Calculated properties

MoTaAs3 [C2/m] by PET-MAD-S 1.6 (machine-learned potential) (remark: without LO-TO splitting) => highest-frequency Γ mode without LO–TO splitting 303 1/cm
GeSc₂SeTe₃ [Imm2, no. 44], +1.5% uniaxial strain along [001] by MACE-MPA-0 (machine-learned potential) => mean atomic volume 29.0 Å³ per atom
TeBr₂ (tellurium(II) bromide) [P4₂/mnm, no. 136] by LDA => mean atomic volume 37.2 Å³ per atom
LaLuGa2O6 [I-42m] by LDA => computed smallest valence-to-conduction band gap at the same k-point 3.767 eV
CdSn2GeO4 [Cm] by HSE06@PBE => computed smallest valence-to-conduction band gap at the same k-point 2.174 eV
γ-germanium(II) telluride [Pnma, no. 62] by r2SCAN+rVV10 => longest Te–neighbour distance in the first coordination sphere 3.159 Å
LuScO₃ [R3̄c, no. 167] by SevenNet-0+D3(BJ) (machine-learned potential) => frequency of the lowest Γ-point optical mode (negative values denote imaginary frequencies) -268.2 1/cm
PtCo₃GeSi₃ [R3, no. 146], +1.2% biaxial strain in the (0001) plane by RPBE => DOS near EF (about ±0.2 eV) 0.472 states/eV per atom
PbCsBr₂I [P4/mmm, no. 123], +1.6% biaxial strain in the (100) plane, other dimensions held by PBE+D3 (remark: without LO-TO splitting) => highest-frequency Γ mode without LO–TO splitting 76 1/cm
delafossite PdCoO2 [R-3m], at 3 GPa by PET-OMat-S (machine-learned potential) => mean atomic volume 10.3 Å³ per atom
MgSiN₂ (magnesium silicon nitride) [P3m1, no. 156] by GGA-PBEsol (remark: without LO-TO splitting) => highest-frequency Γ mode without LO–TO splitting 1039 1/cm; vs experiment: MgSiN2 (wurtzite-derived orthorhombic, Pna21): highest zone-centre phonon = 1026 cm⁻¹ (powder, Raman)
GaAl₂Au₃S₆ [Cm, no. 8] by GGA-PBEsol => average nearest-neighbor distance at the 4-coordinate S site 2.431 Å
W5B2Si [I4/mcm] by SevenNet-l3i5 (machine-learned potential) (remark: without LO-TO splitting) => highest-frequency Γ mode without LO–TO splitting 551 1/cm
Sn (elemental tin) [Cmcm, no. 63] by PET-OMAD-S (machine-learned potential) => frequency of the lowest Γ-point optical mode (negative values denote imaginary frequencies) 13.64 1/cm
VNBr [Cmmm, no. 65], at 6 GPa by r²SCAN => DOS near EF (about ±0.2 eV) 0.226 states/eV per atom, spin polarization near the Fermi level 45.86 %, largest atomic spin magnetic moment 1.014 μB
W₃V₂Zr [Cmmm, no. 65], on the lattice of TaV2W3 by GGA-PBEsol => computed bandgap energy 0.00 eV
CdSnP₂ (cadmium tin diphosphide) [R3m, no. 160] by LDA => DOS near EF (about ±0.2 eV) 0.143 states/eV per atom
hexagonal tripotassium antimonide, at 1 GPa by GGA-PBE (remark: doubtful) => harmonic average of the effective mass of holes over crystal directions 1.456 m_e
NiCoFe [Imm2, no. 44], +2% biaxial strain in the (001) plane by GGA-PBE => computed bandgap energy 0.00 eV
Cr₂TaTiC₂ [P4mm, no. 99] by GGA-PBE => computed bandgap energy 0.00 eV
B2 CoFe [Pm-3m] by r2SCAN+rVV10 => mean atomic volume 11.3 Å³ per atom; vs experiment: volume = 11.66 Å³/atom (diffraction)
ZnHgSe₂ [R3m, no. 160] by GGA-PBE => mean atomic volume 27.0 Å³ per atom
WTiO₅ [Pmma, no. 51] by PET-OMat-S (machine-learned potential) (remark: doubtful: it relaxed to a cell whose proportions differ from the given one's by over 8%) => mean atomic volume 11.9 Å³ per atom
SnNi₂Hf₂ [P4/mbm, no. 127] by PET-MAD-S 1.6 (machine-learned potential) => mean atomic volume 16.6 Å³ per atom